* orthorhombic Mo₃Ta (Cmmm, orthorhombic): GGA-PBEsol e-ph coupling constant 0.268, 300 K electron mean free path 17.95 nm
* GeP3 (R-3m): r²SCAN mean atomic volume 18 Å³ per atom [observed: volume 17.81 Å³/atom (diffraction)]
* tetragonal Zn₂MgO₃ (I4̄m2, tetragonal), +2% (100) biaxial strain: HSE06@PBE calculated lowest direct band-gap energy E_dir 3.081 eV [observed: Zn2MgO3 (alloy, P63mc): band gap 3.99 eV (film, optical transmission)]
* rhombohedral SnGeSSe (R3m, rhombohedral), -1.5% (0001) biaxial strain: RPBE energy relative to the unstrained structure 2.658 meV/atom, mean in-plane normal stress in the tension-positive convention -1.091 GPa
* tetragonal Al₆WMo (P4/mmm, tetragonal): SevenNet-l3i5 (machine-learned potential) (remark: doubtful: the cell is unstable against strain in DFT) elastic constant C11 179.2 GPa, elastic constant C12 179.0 GPa, elastic constant C13 107.4 GPa, elastic constant C33 188.0 GPa, elastic constant C44 59.22 GPa
* fcc zirconium: r²SCAN e-ph coupling constant 1.313, 300 K electron mean free path 1.921 nm [observed: Zr (P63/mmc): electron–phonon coupling constant 0.41 (empirical value)]
* ZnTe (F-43m), +1% biaxial strain in the (001) plane, other dimensions held: WC conduction-band effective mass 0.08 m_0 [observed: unstrained ZnTe (cubic, F-43m): electron mass 0.122 m_e]
* trigonal VTa₃C₂ (P3m1, trigonal): GGA-PBEsol ρ 13.24 g/cm3, average nearest-neighbor distance 2.130 Å, length of lattice vector a 3.052 Å, unit-cell parameter c 9.607 Å, mean V-site bond distance (CN = 3) 2.058 Å
* SrMg2N2 (P-3m1), +1.6% biaxial strain in the (0001) plane: LDA (remark: doubtful) conduction-band effective mass 0.51 m_0
* cubic Li₄H₃Cl (Pm3̄m, cubic): GGA-PBEsol (remark: doubtful: the cell and its end members may not have kept one structure) formation energy referenced to the Fm3̄m phases of LiCl and LiH 126.0 meV/atom
* trigonal ZnBeS₂ (P3m1, trigonal): GGA-PBEsol (remark: doubtful) signed birefringence (nε − nω) 0.064
* orthorhombic B₃PAsSb (Imm2, orthorhombic): GGA-PBEsol lowest zone-centre optic mode frequency (negative when imaginary) 136.5 cm-1, isotropic average of the lattice thermal conductivity tensor at room temperature 177.1 W/mK, mean κ_lat of the monoisotopic crystal at room temperature 211.0 W/mK
* 3R-CuInO₂: PET-OMAD-S (machine-learned potential) lowest zone-centre optic mode frequency (negative when imaginary) 117.8 cm-1
* monoclinic Mo₂TiTa (P2/m, monoclinic): MACE-MPA-0 (machine-learned potential) B0 213 GPa
* cubic CdY (Pm3̄m, cubic): GGA-PBEsol B0 64 GPa
* wurtzite boron arsenide (P6₃mc, hexagonal): GFN1-xTB (tight binding) calculated lowest direct band-gap energy E_dir 2.582 eV [observed: BAs (F-43m): smallest direct gap 4.12 eV (298 K, ellipsometry)]